Simulation summary

tetragonal YRuSi [P4/nmm, No. 129] / r2SCAN / N(E) within ~0.2 eV of E_F: 0.590 states/eV per atom / isotropically averaged Drude plasma energy: 3.447 eV / unscreened plasma energy in the basal plane: 3.443 eV / ω_p ∥ c: 3.454 eV / bulk resistivity × MFP, directional mean: 16.40 10⁻¹⁶ Ω m² / ρλ figure of merit for basal-plane transport: 16.08 10⁻¹⁶ Ω m²
Hf2CuAs4 [P-4m2] / r2SCAN / N(E) within ~0.2 eV of E_F: 0.175 states/eV per atom
B2 FeSi / PBEsol / N(E) within ~0.2 eV of E_F: 0.352 states/eV per atom / avg. Fermi velocity v_F: 1.800 10⁵ m/s / Voigt–Reuss–Hill shear modulus: 124.1 GPa / modulus of elasticity (Hill average): 321.4 GPa / C11: 465.6 GPa / C12: 158.1 GPa [measured: FeSi (P213): shear modulus = 116.5 GPa (ultrasonic interferometry with synchrotron X-rays), Young's modulus = 312 GPa (polycrystal, 273 K, flexural resonance)]
tetragonal TiTaNiAu [P4mm, No. 99] / r²SCAN-L / N(E) within ~0.2 eV of E_F: 0.500 states/eV per atom / avg. Fermi velocity v_F: 4.347 10⁵ m/s
orthorhombic Ag3P [Pmmn, No. 59] / r2SCAN / N(E) within ~0.2 eV of E_F: 0.162 states/eV per atom
rhombohedral FeNiO3 [R-3, No. 148] / PBEsol+SOC / N(E) within ~0.2 eV of E_F: 0.816 states/eV per atom / maximum site-projected spin moment: 2.461 μ_B / largest absolute orbital contribution to an atom's magnetic moment: 0.089 μ_B
Y3SbS2 [Immm] / r²SCAN+D3(BJ) / N(E) within ~0.2 eV of E_F: 0.387 states/eV per atom
orthorhombic MoAl2 [Cmmm, No. 65], on the lattice of TaAl2 / LDA / N(E) within ~0.2 eV of E_F: 0.823 states/eV per atom
rhombohedral Ir4NiSi2 [R-3m, No. 166], +4.5% biaxial strain in the (0001) plane / HSE06 / N(E) within ~0.2 eV of E_F: 0.481 states/eV per atom / energy difference ΔE with respect to the unstrained lattice: 78.49 meV/atom / average in-plane stress (tensile positive): 19.44 GPa
tetragonal Ta4AlW5 [P4/mmm, No. 123] / r2SCAN / N(E) within ~0.2 eV of E_F: 0.694 states/eV per atom
tetragonal Zr4TiAg [P4/mmm, No. 123] / optB88-vdW / N(E) within ~0.2 eV of E_F: 1.210 states/eV per atom
YAuCuSi2 [I-4m2] / MS2 / N(E) within ~0.2 eV of E_F: 0.202 states/eV per atom
cubic Cr3Si [Fm-3m, No. 225], +0.8% uniaxial strain along [001] / r2SCAN (remark: doubtful) / N(E) within ~0.2 eV of E_F: 0.649 states/eV per atom / avg. Fermi velocity v_F: 2.515 10⁵ m/s / spin polarization near E_F: -99.98 % / maximum site-projected spin moment: 2.115 μ_B / energy difference ΔE with respect to the unstrained lattice: 0.479 meV/atom / stress along the uniaxial loading direction (positive for tension): 1.318 GPa
MgHf2Sn [P4/mmm] / WC / N(E) within ~0.2 eV of E_F: 0.795 states/eV per atom / avg. Fermi velocity v_F: 4.296 10⁵ m/s
D019 Ni3Sn / LDA / N(E) within ~0.2 eV of E_F: 0.566 states/eV per atom
monoclinic NbCdI4 [C2/m, No. 12] / vdW-DF2 / N(E) within ~0.2 eV of E_F: 0.841 states/eV per atom
Mn2P [I4/mcm] / BLYP / N(E) within ~0.2 eV of E_F: 1.242 states/eV per atom
orthorhombic Hf2TaSn [Cmcm, No. 63] / AM05 / N(E) within ~0.2 eV of E_F: 0.750 states/eV per atom
W2Mo4RuCu [Pmmm] / r2SCAN / N(E) within ~0.2 eV of E_F: 1.052 states/eV per atom
tetragonal ZrCu2Ga [P4/mmm, No. 123] / r2SCAN / N(E) within ~0.2 eV of E_F: 0.793 states/eV per atom / avg. Fermi velocity v_F: 4.026 10⁵ m/s / isotropically averaged Drude plasma energy: 5.117 eV / unscreened plasma energy in the basal plane: 4.194 eV / ω_p ∥ c: 6.585 eV / bulk resistivity × MFP, directional mean: 8.736 10⁻¹⁶ Ω m²
rhombohedral Ti2B [R3m, No. 160] / PBEsol / N(E) within ~0.2 eV of E_F: 0.725 states/eV per atom / isotropically averaged Drude plasma energy: 3.130 eV / unscreened plasma energy in the basal plane: 3.644 eV / ω_p ∥ c: 1.681 eV / bulk resistivity × MFP, directional mean: 13.86 10⁻¹⁶ Ω m² / ρλ figure of merit for basal-plane transport: 10.49 10⁻¹⁶ Ω m²
ZrPt2 [Immm], on the lattice of NbPt2 / PBEsol / N(E) within ~0.2 eV of E_F: 0.493 states/eV per atom / avg. Fermi velocity v_F: 6.152 10⁵ m/s
TiAu3In2 [P4/mmm] / AM05 / N(E) within ~0.2 eV of E_F: 0.506 states/eV per atom / spin polarization near E_F: 8.87 % / maximum site-projected spin moment: 0.687 μ_B
orthorhombic HfIrCu [Cmcm, No. 63], +1.6% biaxial strain in the (010) plane, other dimensions held / AM05 / N(E) within ~0.2 eV of E_F: 0.588 states/eV per atom / energy difference ΔE with respect to the unstrained lattice: 10.65 meV/atom / average in-plane stress (tensile positive): 6.804 GPa
monoclinic ZrSeTe [C2/m, No. 12], +0.8% uniaxial strain along [100] / vdW-DF-cx / N(E) within ~0.2 eV of E_F: 0.143 states/eV per atom
tetragonal Ag2ZnPbTe4 [I-42m, No. 121], at 2 GPa / r²SCAN+SOC / N(E) within ~0.2 eV of E_F: 0.226 states/eV per atom
rhombohedral VNb4 [R-3m, No. 166], on the lattice of VMo4 / r²SCAN+SOC / N(E) within ~0.2 eV of E_F: 1.373 states/eV per atom
tetragonal RuNi [P4/nmm, No. 129] / revTPSS / N(E) within ~0.2 eV of E_F: 1.309 states/eV per atom / avg. Fermi velocity v_F: 3.498 10⁵ m/s
orthorhombic ScCoC2 [Amm2, No. 38] / TM / N(E) within ~0.2 eV of E_F: 0.377 states/eV per atom
CrGe [P213] / rev-vdW-DF2 / N(E) within ~0.2 eV of E_F: 0.990 states/eV per atom / spin polarization near E_F: 40.60 % / maximum site-projected spin moment: 0.989 μ_B
WC-type ZrS, -1% biaxial strain in the (10-10) plane / rMS-RPBEl / N(E) within ~0.2 eV of E_F: 0.092 states/eV per atom / energy difference ΔE with respect to the unstrained lattice: 3.119 meV/atom / average in-plane stress (tensile positive): -2.749 GPa
cubic Sr2TiAlO6 [Fm-3m, No. 225] / PBEsol / N(E) within ~0.2 eV of E_F: 0.444 states/eV per atom / Voigt–Reuss–Hill shear modulus: 104.4 GPa / modulus of elasticity (Hill average): 260.9 GPa / C11: 307.9 GPa / C12: 105.8 GPa / C44: 106.7 GPa